DFT results

Calculations on titanium(IV) sulfide (Pbcn) with r2SCAN yield a heat of formation of -1.41 eV per atom. In experiments on TiS2 (hexagonal, P-3m1), the formation enthalpy is -407.1 kJ/mol (298 K). Calculations on LuAl2 (Fd-3m) (cell parameters taken from LaAl2) with PBEsol+SOC yield a near-Fermi-level density of states (DOS, window half-width ≈ 0.2 eV) of 0.613 states/eV per atom. Calculations on B2 MgAg (at 5 GPa) with r2SCAN yield a ρ(300 K) of 3.1 μΩ cm. As measured, MgAg (Pm-3m) at ambient pressure has a resistivity of 4.873 μΩ cm. With GW (G0W0 from PBE), we obtain for stishovite (SiO2) (P42/mnm) (-2% uniaxial strain along [110]) a calculated energy band gap of 8.38 eV. Experiment gives unstrained SiO2 (P42/mnm) an optical gap of 8.75 eV (single crystal, 290 K, optical absorption threshold).